Computed values

Compound; Symmetry; Method; Average volume per atom [A^3/atom]; observed
Cd3In2SiO8; Cm; LDA; 12.7; -
thallium bismuth sulfide; R-3m; r2SCAN; 27.3; volume = 26.59 Å³/atom (295 K, diffraction)